At the DFT (PBE) level, Ti$_{2}$CdZnO$_{6}$ (R3) shows a highest zone-center phonon frequency of the computed cell of 682.4 1/cm.

Experimentally, FePt (P4/mmm) has a saturation moment per atom of 1.7 μB (magnetization). At the DFT (PBE) level, FePt (R$\bar{3}$m) shows a magnetic moment of 1.58 μB/atom.

According to DFT (PBEsol), Pd$_{2}$SiGe (Pmc2$_{1}$) has a volume of 15.2 Å^3/atom.

At the PET-OMAD-S+D3(BJ) (machine-learned potential) level, a nanosheet of MoWSe$_{4}$ (Pmmn) (1 layer) shows a cleavage energy of 0.90 J/m².

At the AM05 level, a copper-for-iridium substitution in Ir$_{2}$CoPdSi$_{8}$ (Cmmm) (1 in 4) (remark: doubtful: it includes the strain energy of another functional's geometry) shows a substitutional energy of 1.93 eV.

At the rev-vdW-DF2 level, a selenium-for-phosphorus substitution (next to 4 B) in B$_{3}$AlP$_{4}$ (P$\bar{4}$m2) (12.5% Se) shows a calculated E$_{gap}$ (HOMO-LUMO) of 0.000 eV.

According to r2SCAN meta-GGA, the (110) surface of TiZrSi$_{4}$ (F222) (6.4 Å film) (remark: doubtful: it includes the strain energy of another functional's geometry) has a surface energy of 2.04 J/m².

At the Stillinger-Weber (force field) level, ZnHg$_{4}$CdSe$_{3}$Te$_{3}$ (Cm) shows a bulk modulus B$_{0}$ of 50 GPa.

According to r2SCAN meta-GGA, W$_{2}$Sn$_{2}$S$_{4}$TeSe$_{3}$ (P3m1) (remark: doubtful: it includes the strain energy of another functional's geometry) has a formation energy of -0.27 eV atom⁻¹.

According to r²SCAN+D3(BJ), a nanosheet of BiSbSeTe$_{2}$ (P2/m) (1 layer) has a calculated band gap E$_{g}$ of 0.93 eV.

At the DFT (PBEsol) level, a neutral oxygen vacancy in rutile VO$_{2}$ (P4$_{2}$/mnm) (24-atom cell) shows a mean outward displacement of first-shell atoms from the defect site of 0.324 angstrom and a maximum change in position of a host atom of 0.384 angstrom.

According to DFT (PBE), the (11$\bar{2}$0) surface of WSiC$_{2}$ (P3m1) (9.3 Å film) has a density of states N(E) averaged over approximately E$_{F}$ ± 0.2 eV of 0.347 states/eV per atom.

According to PBE+D3, the (100) surface of PbSn3O8 (Cmmm) (6.8 Å film) has an electron affinity (EA) of 6.53 eV.

According to WC, the (11$\bar{2}$0) surface of AlInNSb (P3m1) (3.9 Å film) has an E$_{vac}$ − E$_{VBM}$ of 4.99 eV.

At the DFT (PBEsol) level, the (001) surface of CuSr$_{2}$O$_{4}$ (I4/mmm) (12.2 Å film) shows a surface energy of 0.57 J/m².

At the DFT (PBE) level, a neutral antimony antisite on the tellurium site (next to 3 Ge and 3 Te) in trigonal GeSb$_{2}$Te$_{4}$ (28-atom cell, from the pure elements) shows a defect formation energy of 0.33 eV.